CdBiI2 (space group P-3m1, No. 164), temperature: 600, bands: hse06, carriers: electrons, doping: 19
functional: AMSET without the carriers' screening of phonons (r2SCAN's bands fitted to HSE06's, with spin-orbit coupling)
electron mobility at 600 K (AMSET): 20 cm2/V·s
AMSET-calculated n-type mobility at 600 K along the axis with the second-highest mobility: 27 cm2/V·s
polar optical phonon (POP) fraction of intrinsic electron scattering at 600 K: 93 %
polar optical phonon scattering rate of electrons in the pure crystal at 600 K: 153.2 per ps
electron mobility at n = 10¹⁹ cm⁻³ and 600 K (AMSET): 19 cm2/V·s
n-type electrical conductivity from AMSET at a carrier density of 10¹⁹ cm⁻³ and T = 600 K: 115 S/cm

PtRh3Y3LaSbTe3 (space group R3m, No. 160)
functional: r2SCAN's bands fitted to HSE06's (with spin-orbit coupling)
bandgap of the input band structure (HSE06 with SOC): 0.71 eV

TiCuGdLaO6 (space group P-1, No. 2)
functional: r2SCAN+U
mass per unit volume: 6.95 g/cc
energy relative to competing phases: 36 meV atom⁻¹

(10-3)-oriented Mg2Zr2TeO12B2 surface (space group C2, No. 5)
functional: r²SCAN
surface energy: 1.27 J m⁻²

Al2GaZn4Au3Li10As10 (space group C2, No. 5)
functional: HSE
magnetic moment: 0.00 μB/atom

AlGeO3 (space group P-31m, No. 162), temperature: 300, mass of: Al, mass: 52.0
functional: Boltzmann equation in the hybrid HSE06, with Al's mass set to 52
coherence fraction κ_C/κ_L at 300 K (HSE06 phonon BTE, one element's mass changed): 1.37 %
relative contribution of four-phonon processes to the scattering of heat-carrying modes at 300 K, from the HSE06 Boltzmann transport equation with the atomic mass of one element modified: 1.8 %
phonon mean free path at 50% cumulative lattice thermal conductivity at 300 K (BTE, HSE06, one element's mass changed): 227.3 nm
a-axis phonon thermal conductivity κ_ph at T = 300 K from HSE06 Boltzmann transport with one element's mass artificially changed: 46.27 W/mK
κ_L along b at 300 K (BTE, HSE06, one element's mass modified): 46.27 W/mK
c-axis lattice thermal conductivity κ_l at T = 300 K from Boltzmann transport with the HSE06 hybrid functional and a modified mass for one element: 29.21 W/mK

benitoite-type ZrBaSi3O9
functional: HSE
computed electronic band gap: 6.52 eV

Ga2Pd2O7 (space group C2/m, No. 12)
functional: r²SCAN
mass per unit volume: 6.07 g/cc
energy relative to competing phases: 12 meV atom⁻¹
E_coh: 4.25 eV/atom

CdHg2MgSe4 (space group I-42m, No. 121)
functional: r2SCAN+rVV10
magnetic moment: 0.00 μB/atom

chalcopyrite ZnGeP2 (space group I-42d), (100) surface
functional: r²SCAN
surface energy: 0.98 J m⁻²

CdCu2GeO4 (space group P2/m, No. 10)
functional: r2SCAN with independent particles and HSE06's gap
polarization anisotropy of the absorption onset: 0.67 eV
electronic contribution to the relative permittivity at the independent-particle level: 4.75
maximum theoretical power conversion efficiency (PCE) of a solar absorber layer 500 nm thick: 5.4 %
absorption coefficient at 589 nm: 0.00 per μm

Rh2CaO4 (space group Pnma, No. 62)
functional: r²SCAN
volume: 10.8 Å³/atom
measured: volume = 10.48 Å³/atom (diffraction)